Simulation summary

At the DFT-r2SCAN level, LaCrGe₃ in P6₃/mmc shows a mean Bader charge on lanthanum atoms of 1.51 e, a mean Bader charge on chromium atoms of 0.70 e and a mean Bader charge on germanium atoms of -0.74 e.
At the DFT-r2SCAN level, Ba6Zn7F26 in C2/m shows an electron effective mass for density of states calculations of 0.54 m_e, a conduction band effective density of states N_c at 300 K of 1e+19 cm⁻³, an energy separation to the next conduction band of 1.27 eV, a hole effective mass of 8.1 m_e, a valence band DOS mass of 8.5 m_e and a N_v at 300 K of 6.2e+20 cm⁻³.
According to DFT-r2SCAN, Tm₄Ni₁₃C₄ in Cmmm has a bulk modulus K of 178 GPa.
Experimentally, MnSO4·4H2O (P21/c) has a volume of 9.23 Å³/atom (293 K, diffraction). At the r²SCAN+U+rVV10 level, MnSO₄·4H₂O in P2₁/c shows a volume of 8.8 Å³/atom.
At the DFT-r2SCAN level, YIr₂GaB in Cmcm shows a C_abs/V of a small sphere in water (400–700 nm) of 17 μm²/μm³ and a C_abs/V of a small sphere in water (700–1350 nm) of 6.8 μm²/μm³.
According to r²SCAN shifted to the HSE06 gap, La₂ZnSnO₆ in R3̄ has a direct absorption edge (α = 1 μm⁻¹) of 5.45 eV, a theoretical blueshift of the absorption onset from the bandgap of 0.64 eV, a direct absorption edge (α = 10 μm⁻¹) of 5.83 eV, an optical absorption coefficient for vertical transitions at a wavelength of 589 nm of 0.00 per μm and a theoretical maximum power conversion efficiency of a 0.5 μm thick solar cell from direct absorption of 0.0 %.
According to r²SCAN shifted to the HSE06 gap, MgNb2Rh3Bi3 in Cc has a 589 nm refractive index for polarization 7° off the c-axis of 5.47, an index of refraction along b at a wavelength of 589 nm of 5.98 and a refractive index (589 nm, nearly ⊥ bc plane) of 6.01.
According to DFT-HSE06, CaWN₃ in C2/m has a theoretical energy gap of 2.36 eV.
According to r²SCAN+rVV10, C₁₄H₁₀ClNO₆ in P1̄ has a Bader volume averaged over C sites of 9.0 Å³, a Bader volume averaged over H sites of 4.5 Å³, a Bader volume averaged over O sites of 16.3 Å³, a Bader volume averaged over N sites of 14.5 Å³ and a Bader volume averaged over Cl sites of 29.4 Å³.
At the DFT-HSE06 level, Ba₂AlSnSe₅ in Cmc2₁ shows a theoretical energy gap of 0.00 eV.
At the r²SCAN+SOC level, C₇H₅ClN₄ in P1̄ shows a spin splitting ΔE_VB of 0.00 meV, a spin-splitting coefficient α_VB of 0.00 eV Å, a conduction-band spin splitting Δ_c of 0.00 meV and a spin-splitting strength α in the conduction band of 0.00 eV Å.
At the DFT-r2SCAN level, NdCoSi₂ in Cmcm shows a CIE 1976 lightness of 70, a redness (a*) of 0.00, a CIELAB b* of 1 and a chroma C* of 1.
According to DFT-r2SCAN, Ba₂Pd₂Ga₃ in C2/m has an unscreened plasma energy of the conduction electrons of 3.56 eV, a smallest eigenvalue of the unscreened plasma frequency tensor of 2.99 eV, a position of the lowest plasmon resonance of 10.64 eV, a plasmonic quality factor −ε_1/ε_2 at 633 nm of 0.04, a fraction of incident sunlight absorbed by an opaque specimen of 44 % and a visible light transmission (VLT) through a 10 nm film of 30 %.
At the DFT-r2SCAN level, ZnAl in R3̄m shows a N_3d(E_F) of Zn in states/(eV·Zn atom) of 0.011 and a N_3p(E_F) of Al in states/(eV·Al atom) of 0.23.
According to DFT-r2SCAN, Sr₂CaRhO₆ in P2₁/c has a mean Bader charge on strontium atoms of 1.63 e, a mean Bader charge on calcium atoms of 1.56 e, a mean Bader charge on rhodium atoms of 2.02 e and a mean Bader charge on oxygen atoms of -1.14 e.
At the r²SCAN+rVV10 shifted to the HSE06 gap level, TbHoNCl3 in C2/m (remark: 4f levels left out) shows a direct absorption edge (α = 1 μm⁻¹) of 3.86 eV, a theoretical blueshift of the absorption onset from the bandgap of 0.82 eV, a direct absorption edge (α = 10 μm⁻¹) of 4.61 eV, an optical absorption coefficient for vertical transitions at a wavelength of 589 nm of 0.00 per μm and a theoretical maximum power conversion efficiency of a 0.5 μm thick solar cell from direct absorption of 0.1 %.
According to r²SCAN+U, MnCrSb₂O₈ in Cmmm has a minimum manganese–oxygen bond distance d_min of 1.96 angstrom, a minimum chromium–oxygen bond distance d_min of 1.97 angstrom and a minimum antimony–oxygen bond distance d_min of 1.97 angstrom.
According to DFT-r2SCAN, Na₆ZnF₁₂ in R3̄ has a saturation magnetic polarisation J_s of 0.19 T and a spin polarization at the Fermi level of -100 %.
According to r²SCAN+U, Mn₃Cr₄CmO₁₂ in Im3̄ has a Mn local moment of 3.44 μB, a Cr local moment of 2.41 μB and a μ_Cm of -6.61 μB.
According to DFT-r2SCAN, Ti₄GeC₂As in P6̄m2 has a bulk modulus K of 172 GPa.
According to r²SCAN+rVV10, C7H7NO6Sr in P-1 has an electric field gradient V_zz at Sr of -3.07 ×10²¹ V/m², an EFG asymmetry parameter η at the Sr site of 0.68, an abs(C_Q) for Sr of 22.6 MHz, a highest nuclear quadrupole resonance frequency of strontium of 3.63 MHz, an electric field gradient V_zz at N of -9.16 ×10²¹ V/m² and an EFG asymmetry parameter η at the N site of 0.27.
According to DFT-r2SCAN, La₂ScIn in P4/mmm has a ρλ along the worst axis of 21.5 ×10⁻¹⁶ Ω m².
At the DFT-r2SCAN level, SrIn₄ in C2/m shows a hyperbolic bandwidth of 0.00 eV and an average interband ε₂ between 800 and 2500 nm of 45.
According to r²SCAN+rVV10 shifted to the HSE06 gap, Rb₃Sc₃PaTe₈ in R3̄m has a refractive index at 589 nm (E ⊥ c) of 2.83 and an index of refraction along c at a wavelength of 589 nm of 2.46.
According to r²SCAN+U, Mn2O3F in Amm2 has a volume of 10.4 Å³/atom.
At the r²SCAN+rVV10 level, C₁₆H₁₅BrN₂OS₂ in P1̄ shows an electron effective mass m* of 3.80 m_e.
At the DFT-r2SCAN level, FeRuAl₂ in P2/m shows an elastic constant C11 of 308 GPa, an elastic constant C12 of 127 GPa, an elastic constant C13 of 89.3 GPa, an elastic constant C22 of 286 GPa, an elastic constant C23 of 87.2 GPa and an elastic constant C33 of 275 GPa.
According to DFT-r2SCAN, LaAu₃Al₃ in Pmmn has a 5d orbital population per La atom (occupied states) of 2.3, a DOS-weighted average of E − E_F over occupied La 5d states of -2.78 eV, a 4f orbital population per La atom (occupied states) of 0.2, a DOS-weighted average of E − E_F over occupied La 4f states of -2.14 eV, a 5d orbital population per Au atom (occupied states) of 9.6 and a DOS-weighted average of E − E_F over occupied Au 5d states of -5.52 eV.
At the DFT-r2SCAN level, LaRh₆Ge₄ in P6̄m2 (remark: metallic, and in good metals electrons carry most of the heat) shows a Wiedemann–Franz estimate of κ_e at T = 300 K of 26 W/mK, a Pugh's ratio B/G of 2.30, a v_l of 5.46 km s⁻¹, a shear wave velocity of 2.86 km s⁻¹, a Debye velocity of 3.20 km s⁻¹, a θ_Debye of 381 K and a minimum phonon thermal conductivity of 0.99 W/mK.
According to DFT-r2SCAN, Nb3WMn8 in P3m1 has an elastic constant C11 of 261 GPa, an elastic constant C12 of 33.5 GPa, an elastic constant C13 of 53.8 GPa, an elastic constant C33 of 275 GPa, an elastic constant C44 of 96.8 GPa and an elastic constant C14 of -0.6 GPa.
According to DFT-r2SCAN, Y₂Cu₃Ga₅ in Ibam has a reflection dip wavelength λ_dip of 620 nm and a reflectance at the dip of 48 %.
At the DFT-r2SCAN level, K₃LaTe₂O₉ in P6₃/mmc shows a bulk modulus K of 90 GPa.